Computed values

As2In7P5 (space group #160), +2.4% uniaxial deformation along [0001] by DFT (PBEsol) -> lattice constant a 4.177 Å, lattice constant c 73.74 Å, density 4.955 g/cm³, mean distance to the nearest neighbour 2.576 Å, shortest distance from P to its first shell of neighbours 2.566 Å, longest distance from P to its first shell of neighbours 2.579 Å
YLiH2F2 (space group R3m) by PBE+D3(BJ) -> lattice constant a 3.791 Å, lattice constant c 17.70 Å, density 3.073 g/cm³, mean distance to the nearest neighbour 2.204 Å
orthorhombic calcium titanate, (001)-plane biaxial strain: +1% by DFT (r2SCAN) -> lattice constant a 5.516 Å, lattice constant b 7.716 Å, lattice constant c 5.334 Å, density 3.978 g/cm³, mean distance to the nearest neighbour 2.042 Å, shortest distance from Ti to its first shell of neighbours 1.962 Å [lab value: CaTiO3 (Pnma): a = 5.44, b = 7.639, c = 5.38 Å (diffraction, on the paper's own axes); unstrained CaTiO3 (perovskite, Pnma): density 3.98 g/cm³]
Fe2O6PbTi (space group #146), (0001)-plane biaxial strain: -0.5% by DFT (PBEsol) -> lattice constant a 5.242 Å, lattice constant c 14.12 Å, density 6.860 g/cm³, mean distance to the nearest neighbour 1.986 Å, shortest distance from Fe to its first shell of neighbours 1.919 Å, longest distance from Fe to its first shell of neighbours 2.113 Å
B20-type manganese monogermanide by DFT (PBE) -> lattice constant a 4.759 Å, density 7.863 g/cm³, mean distance to the nearest neighbour 2.421 Å [lab value: a = 4.769 Å (B20 cubic, 10 K, neutron powder diffraction)]
GeSiTaTi (space group #47), (001)-plane biaxial strain: -2% by DFT (PBE) -> lattice constant a 3.539 Å, lattice constant b 4.571 Å, lattice constant c 7.730 Å, density 8.751 g/cm³, mean distance to the nearest neighbour 2.606 Å, shortest distance from Ti to its first shell of neighbours 2.589 Å
MoTe8V2W (space group #156), (0001)-plane biaxial strain: -0.5% by rev-vdW-DF2 -> lattice constant a 3.541 Å, lattice constant c 27.71 Å, density 7.739 g/cm³, mean distance to the nearest neighbour 2.714 Å, shortest distance from W to its first shell of neighbours 2.737 Å, longest distance from W to its first shell of neighbours 2.738 Å
C2N3Zr5 (space group #166) by DFT (PBEsol) -> lattice constant a 3.257 Å, lattice constant c 39.85 Å, density 7.104 g/cm³, mean distance to the nearest neighbour 2.285 Å, shortest distance from C to its first shell of neighbours 2.274 Å, longest distance from C to its first shell of neighbours 2.334 Å
Ge7SiSn4 (space group #156), (0001)-plane biaxial strain: -1.6% by DFT-LDA -> lattice constant a 4.067 Å, lattice constant c 20.84 Å, density 5.625 g/cm³, mean distance to the nearest neighbour 2.504 Å, shortest distance from Sn to its first shell of neighbours 2.547 Å, longest distance from Sn to its first shell of neighbours 2.695 Å
4H-barium manganite, (11-20)-plane biaxial strain: -1.5% by DFT (PBEsol) (remark: not the ground state) -> lattice constant a 5.567 Å, lattice constant c 9.046 Å, density 6.492 g/cm³, mean distance to the nearest neighbour 2.075 Å, shortest distance from Mn to its first shell of neighbours 1.893 Å, longest distance from Mn to its first shell of neighbours 1.917 Å [lab value: unstrained BaMnO3 (β, hexagonal, P63/mmc): a = 5.669, c = 9.375 Å (X-ray diffraction), density 6.11 g/cm³ (X-ray density)]
β-niobium oxyphosphate (space group #62) by DFT (PBEsol) -> lattice constant a 11.34 Å, lattice constant b 5.373 Å, lattice constant c 6.726 Å, density 3.305 g/cm³, mean distance to the nearest neighbour 1.636 Å, shortest distance from P to its first shell of neighbours 1.527 Å [lab value: a = 11.304, b = 5.316, c = 6.64 Å (diffraction, on the paper's own axes)]
AuCu3Sn4 (space group Pmma), +1% biaxial strain in the (001) plane by DFT (r2SCAN) -> lattice constant a 5.287 Å, lattice constant b 4.217 Å, lattice constant c 14.39 Å, density 8.928 g/cm³, mean distance to the nearest neighbour 2.671 Å, shortest distance from Au to its first shell of neighbours 2.643 Å
BiCr2O10Sr5 (space group #139) by PBE+U -> lattice constant a 5.398 Å, lattice constant c 17.94 Å
4H-SiC (space group P63mc), +2% biaxial strain in the (11-20) plane by DFT (PBEsol) -> lattice constant a 3.121 Å, lattice constant c 10.28 Å, density 3.110 g/cm³, mean distance to the nearest neighbour 1.898 Å, shortest distance from Si to its first shell of neighbours 1.897 Å, longest distance from Si to its first shell of neighbours 1.928 Å [lab value: unstrained SiC (4H, P63mc): a = 3.073, c = 10.115 Å; unstrained SiC (mixed 4H and 6H, P63mc): density 3.21 g/cm³ (ceramic, sintered with 1.5 wt% C added, about 0.6 wt% O in powder)]
LaVO3 (space group Pnma), spins ferromagnetic by DFT (PBE) -> lattice constant a 5.591 Å, lattice constant b 7.888 Å, lattice constant c 5.546 Å, density 6.458 g/cm³, mean distance to the nearest neighbour 2.092 Å [lab value: LaVO3 (Pnma): a = 5.554, c = 7.85 Å (Guinier X-ray diffraction, on the paper's own axes)]
Ca6BiSiN2 (space group Fm-3m) by DFT (r2SCAN) -> lattice constant a 9.665 Å, density 3.720 g/cm³, mean distance to the nearest neighbour 2.616 Å
ferric titanate (space group #36), +3% uniaxial deformation along [100] by DFT (PBE) -> lattice constant a 3.850 Å, lattice constant b 9.887 Å, lattice constant c 9.880 Å, density 4.231 g/cm³, mean distance to the nearest neighbour 1.942 Å, shortest distance from Ti to its first shell of neighbours 1.889 Å [lab value: unstrained Fe2TiO5 (pseudobrookite, Cmcm): density 4.4 g/cm³]
Si4TiV (space group #38), (010)-plane biaxial strain: -1.2% by DFT (PBEsol) -> lattice constant a 3.509 Å, lattice constant b 3.488 Å, lattice constant c 12.86 Å, density 4.455 g/cm³, mean distance to the nearest neighbour 2.460 Å, shortest distance from Si to its first shell of neighbours 2.380 Å
Ge2Lu2O5 (space group #164) by DFT (PBE) -> lattice constant a 3.402 Å, density 6.973 g/cm³, mean distance to the nearest neighbour 2.272 Å, shortest distance from Ge to its first shell of neighbours 2.399 Å, longest distance from Ge to its first shell of neighbours 2.425 Å
Na6S5O (space group P31m), -0.5% biaxial strain in the (0001) plane by DFT (PBEsol) -> lattice constant a 7.393 Å, lattice constant c 5.217 Å, density 2.113 g/cm³, mean distance to the nearest neighbour 2.263 Å, shortest distance from O to its first shell of neighbours 1.714 Å, longest distance from O to its first shell of neighbours 1.714 Å
Ba2Cl4CuI2 (space group #139) by DFT (PBEsol) -> lattice constant a 7.395 Å, lattice constant c 10.77 Å, density 4.138 g/cm³, mean distance to the nearest neighbour 2.637 Å
Mo2NbSe8W (space group #25), (010)-plane biaxial strain: +0.75% by r2SCAN+D3(BJ) -> lattice constant a 3.367 Å, lattice constant b 12.85 Å, lattice constant c 5.835 Å, density 7.240 g/cm³, mean distance to the nearest neighbour 2.540 Å, shortest distance from Mo to its first shell of neighbours 2.535 Å
wurtzite cadmium oxide (space group #186), (11-20)-plane biaxial strain: +2% by DFT (PBEsol) -> lattice constant a 3.668 Å, lattice constant c 5.799 Å, density 6.472 g/cm³, mean distance to the nearest neighbour 2.198 Å, shortest distance from Cd to its first shell of neighbours 2.198 Å, longest distance from Cd to its first shell of neighbours 2.218 Å [lab value: unstrained CdO (Fm-3m): density 8.15 g/cm³ (293 K, crystalline)]
CdGe2SiTe5 (space group P3m1), -1.6% biaxial strain in the (0001) plane by rev-vdW-DF2 -> lattice constant a 4.068 Å, lattice constant c 16.93 Å, density 6.322 g/cm³, mean distance to the nearest neighbour 2.871 Å, shortest distance from Si to its first shell of neighbours 2.760 Å, longest distance from Si to its first shell of neighbours 2.998 Å